1. AlIn3Ga2As6 [P1]: LAK (remark: doubtful: it includes the strain energy of another functional's geometry) formation energy per atom -0.46 eV atom⁻¹
2. MoS₂Te₂Ti [P-6m2]: DFT-PBE (remark: doubtful: it includes the strain energy of another functional's geometry) formation energy per atom -0.61 eV atom⁻¹
3. AlMn₂Zn [P4/mmm]: DFT-PBE formation energy per atom -0.11 eV atom⁻¹
4. ordered Si₂.₅Ge₀.₅N₄ [I-4]: DFT-PBE formation energy per atom -0.82 eV atom⁻¹
5. 2H-S₂Ta: DFT (LDA) (remark: doubtful: it includes the strain energy of another functional's geometry) formation energy per atom -1.23 eV atom⁻¹ [observed: formation enthalpy = -354 kJ/mol (powder, Kubaschewski's thermochemical tables)]
6. W3GeSi5 [C2]: LAK (remark: doubtful: it includes the strain energy of another functional's geometry) formation energy per atom -0.05 eV atom⁻¹
7. chalcopyrite AgGaSe₂ [I-42d]: DFT-PBEsol formation energy per atom -0.41 eV atom⁻¹ [observed: formation enthalpy = -239.4 kJ/mol (298 K, EMF)]
8. BiSb5Se2Te7 [Cm], sheet, 1 layer: r2SCAN+D3(BJ) formation energy per atom -0.12 eV atom⁻¹
9. TiSn3S4Te2Se2 [Cm]: DFT (LDA) formation energy per atom -0.52 eV atom⁻¹
10. NTi: PW91 (remark: doubtful: it includes the strain energy of another functional's geometry) formation energy per atom -1.78 eV atom⁻¹ [observed: formation enthalpy = -336 kJ/mol, or -1.74 eV/atom (NaCl type, 298 K)]
11. MoO₈Pb₂W [I-4]: DFT-PBE (remark: doubtful: it includes the strain energy of another functional's geometry) formation energy per atom -1.87 eV atom⁻¹
12. NaLi2TlTe3 [P4/mmm]: DFT (LDA) (remark: doubtful: it includes the strain energy of another functional's geometry) formation energy per atom -0.47 eV atom⁻¹
13. NiO₂Sn, ultrathin sheet: DFT-PBEsol (remark: doubtful: it includes the strain energy of another functional's geometry) formation energy per atom -0.92 eV atom⁻¹
14. GeN₂Zn [R3m]: PET-OMAD-S (machine-learned potential) formation energy per atom -0.16 eV atom⁻¹
15. CaCu5-type Cu₅La [P6/mmm]: DFT (r2SCAN) formation energy per atom -0.14 eV atom⁻¹ [observed: formation enthalpy = -75.7 kJ/mol, or -0.131 eV/atom (298 K)]
16. Ga₅W₂ [P4/mbm]: PET-MAD-S 1.6 (machine-learned potential) formation energy per atom 0.05 eV atom⁻¹